First-principles data

Compound  Symmetry  System  Functional  Remark  Result  lab value
Mo2S8TaTi  P-6m2, No. 187  uniaxially strained by +1.6% along [1-100], zero transverse strain  TASK  -  DOS near E_F (about ±0.4 eV) 0.281 states/eV per atom  -
Hf4PtPd  P4/mmm  -1.5% biaxial strain in the (001) plane  MACE-MPA-0 (machine-learned potential)  -  volume 19.3 Å3/atom  -
Ca2InLaSi  I4mm, No. 107  -  DFT-PBEsol  -  enthalpy of formation -0.37 eV per atom  -
Bi4Sn3O12  I4/mmm  on the lattice of Bi4Ti3O12  rev-vdW-DF2  -  hole effective mass m_h* harmonically averaged over directions 1.227 m_e  -
Al2AsGa2Sb3  C2, No. 5  -  DFT-PBEsol  -  volume 27.3 Å3/atom  -
S7Sn4Te  P3m1, No. 156  -  rVV10  doubtful  hole effective mass m_h* harmonically averaged over directions 0.495 m_e  -
GePt3  I4/mcm, No. 140  under 6 GPa pressure  MACE-MPA-0 (machine-learned potential)  -  volume 15.1 Å3/atom  -
BaFeMnP2  I-4m2, No. 119  -  DFT-HSE06  -  total magnetic moment per atom 0.80 Bohr magnetons per atom  -
tetragonal strontium molybdate(VI)  -  under 4 GPa pressure  DFT-HSE06  -  length of lattice vector a 5.348 angstrom; unit cell dimension c 11.79 angstrom; theoretical density 4.875 g/cc; mean nearest-neighbour distance 1.890 angstrom; min. O–1NN distance 1.759 angstrom; d_max from O to its first coordination shell 1.759 angstrom  SrMoO4 (I41/a) at ambient pressure: a = 5.4 Å (powder XRD), density = 4.662 g/cm³ (298 K)
Hf3TiS8  -  sheet  DFT-HSE06  -  ionization potential (IP) 6.88 eV  -
Br2HfI4In2  C2/m, No. 12  +1.5% isotropic strain within the (100) plane  DFT-r2SCAN  doubtful  hole effective mass m_h* harmonically averaged over directions 0.831 m_e  -
Pd3Sb2Sn3  R-3m  -  DFT-PBEsol  -  lowest zone-center optical phonon frequency (negative if imaginary) -85.19 1/cm  -
AlInLa2O6  R-3, No. 148  at the lattice parameters of La2ScAlO6  DFT-PBEsol  -  median energy of optical transitions 8.454 eV  -
FMoTe2  R-3m, No. 166  -  PBEsol+DMFT  -  maximum PM-phase persistent d-shell moment 0.138 Bohr magnetons; largest instantaneous d-shell magnetic moment 1.815 Bohr magnetons; QP mass enhancement 1.097  -
MgBeSi2As4  I-4  -  DFT-r2SCAN  -  m_e* 0.38 m_e  -
CuLa2NiSi4  Amm2, No. 38  -2.4% isotropic strain within the (001) plane  DFT-r2SCAN  -  length of lattice vector a 4.003 angstrom; lattice constant b 4.148 angstrom; unit cell dimension c 17.16 angstrom; theoretical density 5.973 g/cc; mean nearest-neighbour distance 2.544 angstrom; min. Cu–1NN distance 2.404 angstrom  -
As2GaIn3N2  Cm, No. 8  -  DFT-HSE06  -  computed bandgap 0.00 eV  -
Al2B3In2N7  Imm2, No. 44  -  r2SCAN+rVV10  -  computed minimum vertical band gap 1.960 eV  -
Cs2AgAuCl6  I4/mmm  +0.8% uniaxial strain along [001]  DFT-PBEsol  -  m_e* 0.28 m_e  -
chalcopyrite AgInSe2  I-42d  +1.6% uniaxial strain along [001]  SevenNet-l3i5 (machine-learned potential)  -  total energy per atom referenced to zero strain 0.511 meV per atom; tension-positive uniaxial stress 0.359 GPa  -
H8N2S2Si4  C2/c, No. 15  -  PBE0  -  computed minimum vertical band gap 5.478 eV  -
LiH4PCO3  P21/c  -1.2% uniaxial strain along [010]  HSE06+D3(BJ)  -  volume 9.6 Å3/atom  unstrained LiH4PCO3 (P21/c): volume = 9.95 Å³/atom (85 K, diffraction)
TaCo3B2  P6/mmm  -  PET-OMat-S (machine-learned potential)  -  bulk modulus 275 GPa  -
PdTe  P63mc  -  r2SCAN-L  -  DOS near E_F (about ±0.2 eV) 0.894 states/eV per atom; avg. Fermi velocity v_F 5.087 10⁵ m/s; energy relative to the P63/mmc phase 204.2 meV per atom  -
AgZn5  Cmmm, No. 65  uniaxially strained by -2.25% along [010], zero transverse strain  DFT-r2SCAN  -  mean nearest-neighbour distance 2.677 angstrom; min. Zn–1NN distance 2.653 angstrom; d_max from Zn to its first coordination shell 2.768 angstrom  -
NiP2Si  P-4m2, No. 115  C222 site ordering  DFT-r2SCAN  -  volume 16.6 Å3/atom  -
elemental sulfur  C2/c, No. 15  [010], [001] shear strain component = +1.5%  DFT (LDA)  doubtful  m_e* 0.30 m_e  -
Cr7Ga3  C2/m, No. 12  +4.5% [010] uniaxial strain  PBEsol+DMFT  -  computed bandgap 0.00 eV  -
C2Cr3N4Ta3  P3m1, No. 156  -  DFT-HSE06  -  DOS near E_F (about ±0.4 eV) 0.281 states/eV per atom; spin polarization around the Fermi energy 25.21 %; max. atomic spin moment m_s 2.704 Bohr magnetons  -
Cu2LiSc2  I4/mmm, No. 139  -  MACE-MPA-0 (machine-learned potential)  without LO-TO splitting  maximum zone-center phonon frequency (no LO-TO splitting) 300 1/cm  -
Pu2C3-type diyttrium tricarbide  -  under 16 GPa pressure  DFT-PBEsol  -  volume 12.2 Å3/atom  -
Bi3Cu4Rb  P4/mmm, No. 123  -  SevenNet-l3i5 (machine-learned potential)  -  elastic stiffness constant C44 13.82 GPa; Poisson's ratio (Voigt–Reuss–Hill average) 0.347  -